PBE0 gives Al₂SeS in R3m a theoretical band-gap energy of 2.62 eV. HSE06@PBE predicts that HfGe₂Si₃N₈ in C2 (under biaxial strain of -3% in the (001) plane) has a theoretical band-gap energy of 3.13 eV. PBE+D3(BJ) predicts that Mo₂Nb₂SSe₇ in P3m1 (under biaxial strain of +1% in the (0001) plane) has a theoretical band-gap energy of 0.00 eV. Experimentally, AgLu (Pm-3m) has a band gap of 0 eV (B2 (CsCl type), a metal, no gap). r2SCAN gives CsCl-type AgLu a theoretical band-gap energy of 0.00 eV. r2SCAN gives AlB₅P₆ in Cm (+0.8% axial strain in the [100] direction) a theoretical band-gap energy of 1.26 eV. In the lab, HgTe (zincblende, F-43m) at ambient pressure shows a band gap of 0.0 eV (298 K, zero-gap, direct). PBE gives HgTe (mercuric telluride) in F4̄3m (under 1 GPa) a theoretical band-gap energy of 0.00 eV. r²SCAN+D3(BJ) gives GaN₅O₁₄ in I4̄ (under biaxial strain of +3% in the (001) plane) a theoretical band-gap energy of 1.91 eV. In experiments on unstrained GeTe (distorted rock salt, R3m), the band gap is 0.6 eV. PBE0@PBE gives alpha-germanium monotelluride in R3m (+0.5% axial strain in the [112̄0] direction) a theoretical band-gap energy of 1.13 eV. PBEsol gives CsO₃Cl in Pnma a theoretical band-gap energy of 5.56 eV. When HfTiO4 (orthorhombic, Pbcn) is measured, the optical gap is 3.42 eV (film, annealed, indirect allowed transition, XPS Hf:Ti 0.38:0.62, optical absorption). HSE03 gives HfTiO₄ (hafnium titanate) in P4̄m2 a theoretical band-gap energy of 3.71 eV. PBEsol gives NbWO4 in Cmmm (+1.5% uniaxial strain along [100]) a theoretical band-gap energy of 0.00 eV. HSE06@PBE gives Sn5O6 in P21/c a theoretical band-gap energy of 2.41 eV.